Calculated properties

formula  symmetry  system  method  calculated E_g [eV]  experiment
NbWAlCu  Pmm2, No. 25  at the lattice parameters of NbWIrCu  HISS  0.00  -
cubic ZrC  -  uniaxial strain ∥ [111]: +2%, transverse dimensions constant  HSE  0.00  -
B2 RuSi  -  shear strain of +1.12% between the [110] and [001] directions  SCAN  0.00  unstrained RuSi (P213): band gap 0.26 eV (electrical transport)
Sr₃BeN₂O  P4/mmm, No. 123  at the lattice parameters of Ca₃BeN₂O  rSCAN  1.22  -
SnGeO4  Cmmm  -  WC  1.00  -
In₂Ga₂BSb₅  I-4m2, No. 119  -  TASK  0.00  -
HfW  Fd-3m  -  HSE  0.00  -
HgSn  Pm-3m, No. 221  -  HSE  0.00  HgSn (phase not stated): band gap 0 eV (a metal, no gap)
Co₂InGe₂  P-3m1, No. 164  -  vdW-DF-cx  0.00  -
LaLuAg2Cu2Zn6  Imm2  +0.8% biaxial strain in the (010) plane  HSEsol  0.00  -
ordered AlAs₀.₄Sb₀.₆  R3m, No. 160  -  HSE  1.09  -
Rb₂NaAgTiSe₄  C222, No. 21  at a pressure of 2 GPa  r2SCAN50  4.59  -
Ti2CSb  P63/mmc  -  PBEsol+DMFT  0.00  -
Cs₂AgYCl₆  Fm-3m, No. 225  -  HSE  5.38  -
TiSi₂C₃  P3m1, No. 156  at a pressure of 10 GPa  evGW0@r2SCAN  1.77  -
TiMoGe₂Si₂  Amm2, No. 38  uniaxially strained by +2% along [001]  GGA-PBEsol  0.00  -